Computed values

YInTe2 (R-3m)
functional: HSE06
calculated minimum direct band gap: 1.37 eV

Zn2Ge3O8 (No. 212)
functional: HSE06
calculated minimum direct band gap: 4.64 eV
volumetric mass density: 5.68 g/cm3
formation energy ΔE_cp relative to the most competing phases: 7 meV atom⁻¹
expt.: density = 5.72 g/cm³ (ordered spinel, X-ray density)

Sc2Ti2O7 (No. 12)
functional: PBE0
calculated minimum direct band gap: 6.43 eV
volumetric mass density: 3.45 g/cm3
formation energy ΔE_cp relative to the most competing phases: 0 meV atom⁻¹

Ca3InN3 (No. 176)
functional: HSE06
calculated minimum direct band gap: 1.80 eV
volumetric mass density: 3.83 g/cm3
formation energy ΔE_cp relative to the most competing phases: 91 meV atom⁻¹

Sr3MgTa2O9 (P-3m1)
functional: HSE06
calculated minimum direct band gap: 5.12 eV
calculated energy gap including spin-orbit interaction: 4.80 eV

Rb2Te3O7 (No. 2)
functional: HSE06
calculated minimum direct band gap: 4.42 eV

Ga2Al4O9 (No. 12)
functional: r2SCAN
calculated minimum direct band gap: 4.50 eV

MnTi3Se6 (R-3)
functional: HSE06
calculated minimum direct band gap: 0.90 eV

Sr3Ga4O9 (No. 2)
functional: HSE06
calculated minimum direct band gap: 4.70 eV
calculated energy gap including spin-orbit interaction: 4.64 eV

Zn4OSe3 (P-43m)
functional: HSE06
calculated minimum direct band gap: 1.33 eV
calculated energy gap including spin-orbit interaction: 1.22 eV
volumetric mass density: 5.39 g/cm3
formation energy ΔE_cp relative to the most competing phases: 126 meV atom⁻¹

CaGa2P2 (No. 194)
functional: HSE06
calculated minimum direct band gap: 1.65 eV

Lu3AlO6 (Cmc21)
functional: HSE06
calculated minimum direct band gap: 5.94 eV
calculated energy gap including spin-orbit interaction: 5.82 eV

Mg5CdS6 (No. 157)
functional: HSE06
calculated minimum direct band gap: 4.07 eV
volumetric mass density: 2.55 g/cm3
formation energy ΔE_cp relative to the most competing phases: 11 meV atom⁻¹

AgZnInSe3 (No. 8)
functional: HSE06
calculated minimum direct band gap: 0.92 eV

In2SiO5 (No. 58)
functional: PBE0
calculated minimum direct band gap: 4.76 eV
calculated energy gap including spin-orbit interaction: 4.61 eV
volumetric mass density: 4.90 g/cm3
formation energy ΔE_cp relative to the most competing phases: 53 meV atom⁻¹

CuIn3P2Te2 (No. 115)
functional: HSE06
calculated minimum direct band gap: 0.75 eV

Ra2Mn(OH)6 (No. 14)
functional: r2SCAN+U
calculated minimum direct band gap: 2.74 eV
calculated energy gap including spin-orbit interaction: 2.72 eV

rocksalt lithium fluoride
functional: r2SCAN0
calculated minimum direct band gap: 13.31 eV
volumetric mass density: 2.78 g/cm3
formation energy ΔE_cp relative to the most competing phases: -782 meV atom⁻¹
expt.: band gap = 13.6 eV (NaCl structure), density = 2.64 g/cm³ (NaCl type)

SrGeO4H2 (I-42d)
functional: HSE06
calculated minimum direct band gap: 6.25 eV
calculated energy gap including spin-orbit interaction: 6.16 eV

LuZnGaO4 (R3m)
functional: r2SCAN0
calculated minimum direct band gap: 5.26 eV
volumetric mass density: 7.52 g/cm3
formation energy ΔE_cp relative to the most competing phases: 40 meV atom⁻¹

Ag2CuAsSe4 (I-4)
functional: HSE06
calculated minimum direct band gap: 0.62 eV
volumetric mass density: 5.64 g/cm3
formation energy ΔE_cp relative to the most competing phases: 7 meV atom⁻¹

MgHgSeS (No. 156)
functional: r2SCAN
calculated minimum direct band gap: 0.81 eV

CaSiTeO6 (No. 149)
functional: HSE06
calculated minimum direct band gap: 5.91 eV
volumetric mass density: 4.55 g/cm3
formation energy ΔE_cp relative to the most competing phases: 14 meV atom⁻¹

ZnGa2GeN4 (No. 31)
functional: HSE06+D3
calculated minimum direct band gap: 3.41 eV
calculated energy gap including spin-orbit interaction: 3.41 eV
volumetric mass density: 6.23 g/cm3
formation energy ΔE_cp relative to the most competing phases: -1 meV atom⁻¹
expt.: ZnGa2GeN4 (alloy, P63mc): band gap = 3.02 eV